Calculated properties

When PrB3O6 (C2/c) is calculated with HSE06 (remark: 4f levels left out), the theoretical energy band gap is 7.4 eV.
When Na2InAlS4 (I-4) is calculated with HSE06, the theoretical direct gap Eg^dir is 3.79 eV.
When trigonal K3Tl(TeO3)2 (P-3) is calculated with HSE06, the theoretical energy band gap is 4.0 eV.
We ran r²SCAN+rVV10 on orthorhombic KCu2TaSe4 (Ama2) (remark: without LO-TO splitting) and found that its highest-frequency Γ mode without LO–TO splitting is 293 cm^-1.
We ran r2SCAN on tetragonal Zn5OS4 (I-4m2) and found that its modulus of rigidity (G) is 36 GPa and its E is 96 GPa.
We ran r2SCAN on CuZn2AlS4 (I-42m) and found that its κL along a at 300 K (BTE, r2SCAN) is 12.13 W/(m·K), its BTE-calculated b-direction phonon thermal conductivity κph at 300 K in r2SCAN is 12.13 W/(m·K), its κL along c at 300 K (r2SCAN-BTE) is 12.28 W/(m·K), its phonon mean-free-path at a normalised accumulated thermal conductivity of 0.5 at 300 K (Peierls–Boltzmann equation, r²SCAN) is 270.4 nm, its directionally averaged lattice thermal conductivity κl at 300 K for a monoisotopic composition (Peierls–Boltzmann equation, r2SCAN) is 12.33 W/(m·K) and its four-phonon contribution to the total scattering rate of heat-carrying phonons at 300 K (BTE, r2SCAN) is 13.8 %.
When α-strontium metatantalate is calculated with HSE06, the high-frequency relative permittivity is 4.18, the lowest optical phonon frequency at Γ is 42 cm^-1 and the highest zone-centre vibrational frequency including the LO shift is 926 cm^-1.
When cubic Ca3Cu4Zn4(111) surface (I-43m) is calculated with r2SCAN, the γ_surf is 1.1 J/m^2.
When Li2Ti3O7 (P21/m) is calculated with r2SCAN, the average volume per atom is 11 A^3/atom.
When rhombohedral La3YO6 (R-3) is calculated with AMSET (on r²SCAN's bands), the μe in the photodiode is 52.2 cm²/(V s) and the hole mobility in the photodiode is 2.9 cm²/(V s).
When rhombohedral Sr2Cd15Sn2 (R-3m) is calculated with r2SCAN, the modulus of rigidity (G) is 24 GPa and the E is 63 GPa.
We ran r²SCAN+rVV10 on rhombohedral PbSnTeSe (R3m) and found that its incompressibility is 43 GPa.
We ran r²SCAN, from the Fermi surface on tetragonal Nb3Te2 (I4/mmm) and found that its ⟨ωp⟩ is 4.07 eV.
We ran HSE06 on orthorhombic La2TiO5 (Cmcm) (temperature: 300) and found that its HSE06 lattice thermal conductivity κ_lat in the c direction at 300 K from the phonon Boltzmann equation is 2.96 W/(m·K).
When tetragonal Tb4Se5 (I4/m) is calculated with r²SCAN+rVV10 (remark: 4f levels left out), the theoretical energy band gap is 0.0 eV.
When monoclinic CrVO4 (chromium orthovanadate) (C2/m) is calculated with r²SCAN+U, the modulus of rigidity (G) is 74 GPa and the E is 193 GPa.
When rhombohedral ordered In1.5Ga0.5O3 (R3) is calculated with r²SCAN+rVV10, the average volume per atom is 12 A^3/atom.
When rhombohedral TlNiAsO4 (R-3) is calculated with r2SCAN, the formation energy per atom is -1.3 eV atom⁻¹.
When tetragonal Zr3Bi (I-4) is calculated with r2SCAN, the average volume per atom is 24 A^3/atom.
We ran r²SCAN+U on rhombohedral CaFeO2 (R-3m) and found that its average volume per atom is 12 A^3/atom. Experimentally, CaFeO2 (P4/mmm) has a volume of 12.69 Å³/atom (diffraction).
When cubic Ta3Al (Pm-3n) is calculated with revTPSS, the formation energy per atom is -0.1 eV atom⁻¹. When Ta3Al (phase not stated) is measured, the formation enthalpy is -37.2 kJ/mol (298 K, Knudsen effusion mass spectrometry).
We ran r2SCAN on orthorhombic RbZnAuS2 (Cmme) and found that its max. principal κL (300 K, BTE, r2SCAN) is 1.22 W/(m·K).
We ran HSE06 on monoclinic KPt4O8 (C2/m) and found that its net magnetization is 0.0 μ_B/atom.
We ran r²SCAN+U on monoclinic Cr2F5 (chromium(II,III) fluoride) (C2/c) and found that its magnetisation with non-collinear order allowed is 0.00 T and its EFM − E_min (minimum over collinear and non-collinear orders) is 9 meV per magnetic atom.